{"formula": "CsMn2P2", "sg": "I4/mmm, #139", "case": "(101) face, 7.3-Å-thick slab", "xc": "PBEsol", "vacuum work function [eV]": 3.8}
{"formula": "Si5C", "sg": "P3m1, #156", "case": "(11-20) face, 5.4-Å-thick slab", "xc": "PBE", "DOS near EF (about ±0.2 eV) [states/eV per atom]": 0.276}
{"formula": "DyLaRu6BC3", "sg": "P-6m2, #187", "xc": "MACE-MPA-0 (machine-learned potential)", "formation energy [eV/atom]": -0.1}
{"formula": "4H-lead iodide", "case": "lead-site copper, 1 in every 8 substituted", "observed": "PbI2 (P63mc): optical gap 2.55 eV (nanostructure, 4 nm, 4 K, exciton photoluminescence peak wavelength)", "xc": "PBE+D3", "calculated widest band gap in the vicinity of the Fermi level [eV]": 2.072, "calculated HOMO-LUMO gap [eV]": 0.127}
{"formula": "CaMgH4", "sg": "P2_1/m, #11", "xc": "PBE+D4", "electron effective mass [m₀]": 0.78}
{"formula": "SnGe2O6", "sg": "C2, #5", "xc": "rigid-ion Morse (force field)", "bulk elastic modulus [GPa]": 9}
{"formula": "Hf4CN3", "sg": "Pm-3m, #221", "xc": "PBEsol", "remark": "doubtful: it includes the strain energy of another functional's geometry", "mixing enthalpy with respect to Fm-3m HfC and Fm-3m HfN [meV atom⁻¹]": -42.19}
{"formula": "B1 rubidium hydride", "case": "(110) face, 12.6-Å-thick slab", "observed": "bulk RbH (Fm-3m): optical gap 4.91 eV (at an unstated temperature, by optical transmission)", "xc": "HSE06@PBE", "calculated VBM–CBM gap [eV]": 3.1}
{"formula": "C", "sg": "R-3m", "case": "sheet, 1 layer", "xc": "vdW-DF-cx", "energy of cleavage [J m⁻²]": 0.7}
{"formula": "Pt3Se4Te2", "sg": "C2/m, #12", "case": "(100) face, 13.4-Å-thick slab", "xc": "PBE", "mean nearest-neighbor separation [Å]": 2.543, "vertical distance between the film's topmost and bottommost nuclei [Å]": 12.26, "shortest interatomic contact [Å]": 2.445}
{"formula": "PbCdSe2", "sg": "Pmn2_1, #31", "case": "(100) face, 8.1-Å-thick slab", "xc": "PBE", "ionization potential [eV]": 5.2}
{"formula": "RbKSn2O3", "sg": "R-3m, #166", "xc": "PBEsol", "orientationally averaged effective hole mass (harmonic average) [m₀]": 0.184, "Hill-averaged shear modulus GH [GPa]": 19.94, "polycrystalline Young's modulus (Hill) [GPa]": 49.18, "single-crystal elastic constant C11 [GPa]": 85.34, "single-crystal elastic constant C12 [GPa]": 22.32, "single-crystal elastic constant C13 [GPa]": 5.35}